Simulation summary

We ran r2SCAN+rVV10 on orthorhombic Al1 As3 Ca3 in No. 62 and found that its mass density is 3.63 g/cm3, its formation energy with respect to competing phases is -28 meV atom⁻¹ and its cohesive energy of the solid is 4.07 eV/atom.

In the lab, FeCo (Pm-3m) shows a volume of 11.66 Å³/atom (diffraction). When B2 FeCo in No. 221 is calculated with OFR2, the volume is 11 A^3/atom.

When tetragonal Ag1 Al4 Na3 O8 in No. 81 is calculated with r2SCAN, the net magnetic moment μ is 0.0 Bohr magnetons per atom.

When orthorhombic Au4 Hf3 Sn4 in No. 31 is calculated with r2SCAN, the net magnetic moment μ is 0.0 Bohr magnetons per atom.

We ran a learned potential (on structures that it relaxed and DFT didn't) on cubic Cl1 Li6 O5 V1 in No. 216 (ion: Li, by: vacancy, directions: 3) and found that its Em(V_Li) for 3D percolation (MLIP) is 0.27 eV.

We ran r2SCAN on monoclinic Cr3 Hf1 In2 Se16 Ti2 Tl4 in No. 5 and found that its formation energy is -0.9 eV/atom.

We ran r2SCAN on the (100) face of tetragonal Pd1 Re3 Ta4 in No. 123 and found that its surface formation energy is 2.8 J m⁻².

When tetragonal Au4 Na1 Y2 in No. 139 is calculated with r2SCAN, the formation energy is -0.7 eV/atom.

We ran r2SCAN on rhombohedral Cu3 O8 Sc4 in No. 166 and found that its formation energy is -2.6 eV/atom.

We ran r2SCAN+rVV10 on orthorhombic Nb5 Te4 W1 in No. 65 and found that its mass density is 8.65 g/cm3, its formation energy with respect to competing phases is 97 meV atom⁻¹, its cohesive energy of the solid is 5.56 eV/atom and its electronic DOS g(EF) is 0.46 per eV per atom.

When hexagonal Au1 Mo4 N2 in No. 194 is calculated with r2SCAN, the volume is 13 A^3/atom.

When LaCo4Zn in Cmmm is calculated with r2SCAN, the mass density is 7.94 g/cm3, the formation energy with respect to competing phases is 44 meV atom⁻¹, the cohesive energy of the solid is 4.11 eV/atom and the electronic DOS g(EF) is 0.67 per eV per atom.

When triclinic Ca16 Hf15 O48 Te1 in No. 1 is calculated with HSE06, the computed bandgap energy is 5.0 eV.

When orthorhombic Be1 Te2 Zn1 in No. 33 is calculated with r2SCAN, the volume is 25 A^3/atom.

When monoclinic ordered Ag2AuGa1.5Al1.5O6 in No. 12 is calculated with HSE06, the volume is 12 A^3/atom.

When a Vac(Ta) (q = 0) center in tetragonal tantalum borate (TaBO4) in No. 141 (Ta-rich) is calculated with r2SCAN, the ΔEf is 18.8 eV.

When tetragonal ordered Na0.75Li0.25BaTeF in No. 111 is calculated with r2SCAN+rVV10, the bulk modulus K is 37 GPa.

When the (110) face of cubic Cd1 Li1 Rh1 Sn1 in No. 216 is calculated with r2SCAN (remark: on (110), next to Rh), the energy barrier for H2 dissociation from the molecularly adsorbed state (r²SCAN) is 0.01 eV, the ETS(H2 dissociation, r²SCAN) is -0.27 eV and the energy of dissociatively adsorbed H2 with adjacent fragments, using the r²SCAN functional is -0.50 eV.

We ran r2SCAN on the (103) face of tetragonal Fe2 Mn4 V5 in No. 139 and found that its vacuum work function is 3.8 eV.

When an O(i) center in monoclinic ordered Ba0.25Sr2.75Fe2O6 in No. 12 is calculated with r2SCAN+U (remark: may include the filling of a band), the binding energy (BE) of one additional O atom is 0.45 eV.

When CsRbNi9In11 in R3m is calculated with r2SCAN+rVV10, the formation energy is -0.2 eV/atom.

Experimentally, SiO2 (phase not stated) has a mean surface energy of 0.287 J/m² (surface free energy in vacuo). We ran r2SCAN on pure-silica chabazite (SiO2) in R-3m and found that its average surface energy of the equilibrium crystal shape is 0.91 J m⁻², its dominant facet family's share of the equilibrium crystal shape (ECS) area is 41 %, its equilibrium morphology flatness is 1.44, its elongation ratio of the Wulff shape is 1, its Wadell sphericity of the Wulff polyhedron is 0.90 and its formation energy of a 5 nm nanoparticle is -2.833 eV/atom.

We ran r2SCAN on the (001) face of orthorhombic Cu3 S2 Se2 Ta1 in No. 35 and found that its surface formation energy is 0.5 J m⁻².

In the lab, HoVO4 (I41/amd) shows a volume of 13.30 Å³/atom (diffraction). We ran HSE06 on scheelite holmium orthovanadate and found that its volume is 12 A^3/atom.

We ran r2SCAN on monoclinic ordered W1.5Mo0.5N3 in No. 4 and found that its mass density is 11.57 g/cm3, its cohesive energy of the solid is 6.27 eV/atom and its electronic DOS g(EF) is 0.06 per eV per atom.

When Sr2HfTiO6 in Pc is calculated with r2SCAN, the volume is 13 A^3/atom.

We ran PBEsol on tetragonal Hf2 Si2 Ta1 in No. 127 and found that its formation energy is -0.9 eV/atom.

Measurements on PdSn2 (I41/acd) find a volume of 21.37 Å³/atom (diffraction). We ran r2SCAN on α-PdSn2 and found that its volume is 22 A^3/atom.

We ran r2SCAN on orthorhombic Cu1 Rb3 Si4 in No. 59 and found that its mass density is 2.91 g/cm3, its formation energy with respect to competing phases is -20 meV atom⁻¹ and its cohesive energy of the solid is 3.23 eV/atom.

In experiments on GaP (cubic -43m, F-43m), the density is 4130 kg/m³. When hexagonal gallium phosphide is calculated with PBEsol, the mass density is 4.16 g/cm3 and the formation energy with respect to competing phases is 8 meV atom⁻¹.

When trigonal Ba8 O48 Ta14 Tc1 W1 in No. 149 is calculated with r2SCAN, with HSE06's ε∞, the highest Γ-point phonon frequency including LO–TO splitting is 798 cm⁻¹.

When orthorhombic As1 Bi1 O3 in No. 18 is calculated with r2SCAN, the volume is 17 A^3/atom.